First-principles data

[B3LYP] trigonal AlB₂P₂As (#156): computed band gap = 1.91 eV
[HSE06@PBE] 3R-MoSe2 (R3m), +1% biaxial strain in the (0001) plane: computed band gap = 1.12 eV; vs experiment: MoSe2 (3-layer polytype, R3m): optical gap = 1.4 eV (nanostructure, 2 layers, 4 K, photoluminescence)
[PBEsol] SnSiO4 (F-43m): computed band gap = 2.74 eV
[r2SCAN] InScN2 (P3m1), P3m1 order with 38% unlike pairs: computed band gap = 1.34 eV
[RPBE] cubic HgLu (#221), on the lattice of LaHg: computed band gap = 0.00 eV
[rSCAN] tetragonal AlBi₂Pd₃I₂ (#119): computed band gap = 0.00 eV
[HSE03] hexagonal MoSeTe (#187), -1.2% biaxial strain in the (0001) plane: computed band gap = 0.82 eV
[HSEsol] cubic perovskite lead(II) titanate, started as Pm-3m: computed band gap = 2.68 eV
[HSE06] trigonal GaIn₂P₃ (#156): computed band gap = 1.46 eV
[PBE] tetragonal hafnium zirconate (HfZrO₄) (#115): computed band gap = 4.28 eV
[LDA] ilmenite sodium metabismuthate: computed band gap = 1.20 eV; vs experiment: band gap = 2.53 eV
[LDA] cubic NiCo₃Si₈ (#221), +2% uniaxial strain along [110], other dimensions held: computed band gap = 0.00 eV
[HSE06@PBE] tetragonal Sn₃HfO₈ (#115): computed band gap = 2.81 eV
[PBE0@PBE] orthorhombic GeSiO₄ (#65), +1.5% uniaxial strain along [100], other dimensions held: computed band gap = 5.64 eV
[HSE06@PBE] Mg2AsBr (R3m), at 2 GPa: computed band gap = 0.88 eV
[PBEsol] trigonal AlPbGeH (#156), +3% uniaxial strain along [0001]: computed band gap = 0.00 eV